{"formula": "fcc Ca", "case": "-3% [001] uniaxial strain", "xc": "RPBE", "volume [Å³ per atom]": 44.2, "measured": "unstrained Ca (Fm-3m): volume 43.63 Å³/atom (299 K, diffraction)"}
{"formula": "TiN", "case": "cell parameters taken from HfN", "xc": "GGA-PBEsol", "density of states within about 0.2 eV of the Fermi level [states/eV per atom]": 0.540, "mean Fermi velocity [10⁵ m/s]": 5.832}
{"formula": "CoMgCr4O8", "sg": "F-43m", "xc": "mBJ", "remark": "not the ground state", "largest spin moment on one atom [μB]": 2.801}
{"formula": "CuGaBTe4", "sg": "I-4", "xc": "PET-OMAD-S (machine-learned potential)", "remark": "without LO-TO splitting", "highest zone-center phonon [cm⁻¹]": 558}
{"formula": "GaAl₂As₃", "sg": "P3m1, trigonal", "case": "under biaxial strain of +2% in the (11-20) plane, other dimensions fixed", "xc": "HSE06@PBE", "calculated band gap [eV]": 1.52}
{"formula": "SnGeSi₂O₈", "sg": "Pm, monoclinic", "case": "at 7.5 GPa", "xc": "GW (G₀W₀@PBE)", "calculated smallest direct gap [eV]": 4.527}
{"formula": "Ta₂Nb₃C₅", "sg": "R-3m, rhombohedral", "xc": "PET-MAD-S 1.6 (machine-learned potential)", "shear modulus (Hill average) [GPa]": 126.8, "Young's modulus (Hill average) [GPa]": 322.6, "elastic constant C11 [GPa]": 398.2, "elastic constant C12 [GPa]": 130.2, "elastic constant C13 [GPa]": 181.7, "elastic constant C33 [GPa]": 344.6}
{"formula": "HfTaMoC₃", "sg": "P-3m1, trigonal", "case": "-0.75% [11-20] uniaxial strain", "xc": "r²SCAN", "lattice constant a [Å]": 3.176, "lattice constant c [Å]": 15.51, "density [g/cm³]": 12.10, "mean distance to the nearest neighbour [Å]": 2.219, "shortest distance from Ta to its first shell of neighbours [Å]": 2.223, "longest distance from Ta to its first shell of neighbours [Å]": 2.236}
{"formula": "Cd₂SSe", "sg": "P4/mmm, tetragonal", "xc": "GGA-PBEsol", "shear modulus (Hill average) [GPa]": 34.32, "Young's modulus (Hill average) [GPa]": 89.68, "Poisson's ratio (Hill average)": 0.306, "longitudinal speed of sound in a polycrystal [km/s]": 4.317, "transverse speed of sound in a polycrystal [km/s]": 2.280, "elastic Debye temperature [K]": 274.6}
{"formula": "NiS", "sg": "Fm-3m", "case": "+3% uniaxial strain along [111]", "xc": "DFT-LDA", "magnetic moment [μB per atom]": 0.00}
{"formula": "η-Hf₃N₂", "sg": "R-3m, rhombohedral", "case": "biaxial ε∥ = +2%, (0001) plane", "xc": "SevenNet-l3i5 (machine-learned potential)", "energy relative to the unstrained cell [meV/atom]": 12.18, "mean in-plane stress, positive in tension [GPa]": 6.770}
{"formula": "GaNbC₂", "sg": "P6₃mc, hexagonal", "xc": "MACE-MPA-0 (machine-learned potential)", "remark": "doubtful: it relaxed to a cell whose proportions differ from the given one's by over 8%; without LO-TO splitting", "highest zone-center phonon [cm⁻¹]": 564}
{"formula": "ScInN₂", "sg": "P3m1, trigonal", "xc": "r²SCAN", "formation energy [eV per atom]": -1.02}
{"formula": "In6P3As2Sb", "sg": "P3m1", "case": "-1% biaxial strain in the (0001) plane", "xc": "PW91", "energy relative to the unstrained cell [meV/atom]": 1.952, "mean in-plane stress, positive in tension [GPa]": -1.128}
{"formula": "CrOsHgZn", "sg": "P4mm, tetragonal", "case": "at 8 GPa", "xc": "GGA-PBEsol", "density of states within about 0.2 eV of the Fermi level [states/eV per atom]": 0.903, "mean Fermi velocity [10⁵ m/s]": 2.649, "spin polarisation near the Fermi level [%]": 50.06, "largest spin moment on one atom [μB]": 2.901}
{"formula": "In₈TeSSe₆", "sg": "R3m, rhombohedral", "case": "biaxial ε∥ = -3%, (0001) plane", "xc": "PBE+D3(BJ)", "lowest optical phonon at the zone centre (negative if imaginary) [cm⁻¹]": 37.79}
{"formula": "BaSrHf2O6", "sg": "P4/mmm", "xc": "r²SCAN", "remark": "doubtful: it includes the strain energy of another functional's geometry", "formation energy [eV per atom]": -3.73}
{"formula": "Sn5Ge7", "sg": "Cm", "xc": "MACE-MPA-0 (machine-learned potential)", "remark": "without LO-TO splitting", "highest zone-center phonon [cm⁻¹]": 235}
{"formula": "AuCu₂Sn", "sg": "Amm2, orthorhombic", "case": "biaxial ε∥ = +1%, (001) plane", "xc": "GGA-PBE", "density of states within about 0.2 eV of the Fermi level [states/eV per atom]": 0.288, "energy relative to the unstrained cell [meV/atom]": 0.103, "mean in-plane stress, positive in tension [GPa]": 0.425}
{"formula": "GaAlN₂", "sg": "R3m, rhombohedral", "case": "R3m site ordering, fraction of unlike pairs = 12%", "xc": "r²SCAN", "energy relative to the R3m order with 38% unlike pairs [meV/atom]": 1.467}
{"formula": "MgPtZn", "sg": "Imma, orthorhombic", "xc": "GGA-PBEsol", "volume [Å³ per atom]": 15.9}
{"formula": "CdZnF₄", "sg": "Cmmm, orthorhombic", "xc": "PBE+U", "volume [Å³ per atom]": 14.0}
{"formula": "Sr₂CdGaBi₄", "sg": "I-4m2, tetragonal", "xc": "PET-OMAD-S (machine-learned potential)", "volume [Å³ per atom]": 29.0}
{"formula": "In₄Ga₂As₃Sb₃", "sg": "C2, monoclinic", "case": "under uniaxial strain of +2.4% in the [001] direction, other dimensions fixed", "xc": "PET-OMAD-S+D3(BJ) (machine-learned potential)", "energy relative to the unstrained cell [meV/atom]": 3.656, "uniaxial stress, positive in tension [GPa]": 1.717}
{"formula": "Fe₉PtNi₂", "sg": "P4/mmm, tetragonal", "case": "at 15 GPa", "xc": "GGA-PBE", "density of states within about 0.4 eV of the Fermi level [states/eV per atom]": 0.978, "spin polarisation near the Fermi level [%]": -39.65, "largest spin moment on one atom [μB]": 2.666}
{"formula": "AlBN₂", "sg": "P-62m, hexagonal", "xc": "rev-vdW-DF2", "formation energy [eV per atom]": -1.02}
{"formula": "LaSc₂N₃", "sg": "P-3m1, trigonal", "xc": "MACE-MPA-0 (machine-learned potential)", "elastic constant C44 [GPa]": 107.9}
{"formula": "LiSbSe2", "sg": "R-3m", "xc": "PBE+D3", "remark": "without LO-TO splitting", "highest zone-center phonon [cm⁻¹]": 247}
{"formula": "Sc₃BN₄", "sg": "Cmc2₁, orthorhombic", "xc": "GGA-PBE", "volume [Å³ per atom]": 11.6}
{"formula": "InGa₃Se₄", "sg": "P3m1, trigonal", "xc": "r²SCAN+D3(BJ)", "hole mass (harmonic mean over directions) [m_e]": 0.257}
{"formula": "hcp Sc", "sg": "P63/mmc", "xc": "MACE-MPA-0 (machine-learned potential)", "volume [Å³ per atom]": 24.3, "measured": "volume 25.00 Å³/atom (diffraction)"}
{"formula": "ZrVSb₂Cl₂", "case": "two-dimensional structure", "xc": "AM05", "remark": "doubtful", "work function [eV]": 4.47}